First-principles data

rev-vdW-DF2 run on BiBr3 [P21/c, no. 14], uniaxially strained by +1% along [010], zero transverse strain finished: computed direct band gap = 2.600 eV
PET-OMat-S (machine-learned potential) run on Ti2MnPt2CoAl2 [C222], P-4m2 order finished: cell volume per atom = 14 A^3/atom
TM run on Hg2CdSeTe2 [P3m1, no. 156] finished: cell volume per atom = 33 A^3/atom
PBEsol run on Cu5Si [P-62m, no. 189] finished: computed bandgap = 0.0 eV
PET-OMAD-S (machine-learned potential) run on YNiAl3 [Pnma, no. 62], -0.75% strain applied along the [010] axis finished: cell volume per atom = 17 A^3/atom
r2SCAN run on BaBi2O6 [P-31m, no. 162], pressure: 7.5 GPa finished: unit-cell parameter a = 5.554 Å, unit-cell parameter c = 5.393 Å, D_calc = 7.506 g/cc, average nearest-neighbor distance = 2.153 Å, mean bond length between the Ba site and its 6 nearest neighbours = 2.613 Å [experiment: BaBi2O6 (P-31m) at ambient pressure: a = 5.575, c = 5.738 Å (synchrotron powder XRD)]
BLYP run on Ni2B [I4/mcm, no. 140] (remark: doubtful: it includes the strain energy of another functional's geometry) finished: enthalpy of formation = -0.2 eV/atom [experiment: formation enthalpy = -63.8 kJ/mol (tetragonal, 298 K)]
TASK run on B6As5Sb [Pm], -3% biaxial strain in the (100) plane finished: electron effective mass m* = 0.29 mₑ
HSE06+D3 run on Ga8Se5S3 [P3m1, no. 156], pressure: 0.5 GPa finished: unit-cell parameter a = 3.685 Å, unit-cell parameter c = 31.86 Å, D_calc = 4.649 g/cc, average nearest-neighbor distance = 2.405 Å, min. Ga–1NN distance = 2.356 Å, longest Ga–X distance (X = first-shell neighbor) = 2.452 Å
PBEsol run on GaAl5P5As [P3m1, no. 156] finished: enthalpy of formation = -0.5 eV/atom
LDA run on Mg2CuAlSe4 [I-42m, no. 121] finished: computed direct band gap = 1.459 eV
AM05 run on Ag2FeSiS4 [Pc, no. 7], parallel spins finished: cell volume per atom = 20 A^3/atom
HSE06 run on LiRuC2O6 [R-3, no. 148] finished: computed bandgap = 2.2 eV
PET-OMat-S (machine-learned potential) run on AgCu4PtSn2 [Pmm2, no. 25] finished: VRH shear modulus G = 36.96 GPa, Young's modulus (Voigt–Reuss–Hill average) = 99.63 GPa, polycrystalline Poisson's ratio ν (Hill average) = 0.348, longitudinal sound velocity vl (polycrystalline) = 3.877 km/s, isotropic aggregate VS = 1.872 km/s, Debye temperature derived from elastic moduli = 250.5 K
r2SCAN run on Hf3Zr2MnGaSb2 [Amm2, no. 38], AFM stacking of FM (001) layers finished: D_calc = 9.374 g/cc, average nearest-neighbor distance = 2.809 Å
PBEsol run on RaSrO4 [C2/m, no. 12], pressure: 12 GPa finished: cell volume per atom = 14 A^3/atom
PET-OMAD-S (machine-learned potential) run on CoRh2Se2O2 [Imma, no. 74] (remark: without LO-TO splitting) finished: maximum zone-center phonon frequency (no LO-TO splitting) = 529 cm^-1
r2SCAN run on AuBi [I4/m] finished: D_calc = 12.50 g/cc, average nearest-neighbor distance = 2.839 Å, unit-cell parameter a = 10.15 Å, unit-cell parameter c = 4.190 Å, mean bond length between the Au site and its 9 nearest neighbours = 2.979 Å
PET-OMat-S (machine-learned potential) run on Zr3Au5 [P4/mmm, no. 123] finished: elastic tensor component C44 = 48.23 GPa, polycrystalline Poisson's ratio ν (Hill average) = 0.400
HSE06 run on Ag3SO4F [P-43m], -2.4% biaxial strain in the (001) plane finished: computed direct band gap = 3.699 eV, orientationally averaged effective hole mass (harmonic average) = 1.268 mₑ, strain energy Es = 2.144 meV atom⁻¹, avg. in-plane stress (+ = tension) = -0.916 GPa
HISS run on Cu4PbSiS4Se2 [Cm, no. 8], -3.6% (001) biaxial strain, out-of-plane dimension fixed (remark: doubtful) finished: computed direct band gap = 0.369 eV
BEEF-vdW run on MgHg3Te4 [P-43m, no. 215] finished: bulk elastic modulus = 30 GPa
PBEsol run on CrFe2AuN [P4/mmm] finished: elastic tensor component C13 = 145.6 GPa, elastic tensor component C33 = 408.7 GPa, elastic tensor component C44 = 97.48 GPa, largest atomic spin magnetic moment = 2.235 μ_B, polycrystalline Poisson's ratio ν (Hill average) = 0.301, longitudinal sound velocity vl (polycrystalline) = 5.703 km/s
PBEsol run on BeCu2PbSe4 [Ama2, no. 40] finished: D(E) averaged from about 0.4 eV below to about 0.4 eV above EF = 0.416 states/eV per atom, ΔE relative to the I-42m configuration = 20.97 meV atom⁻¹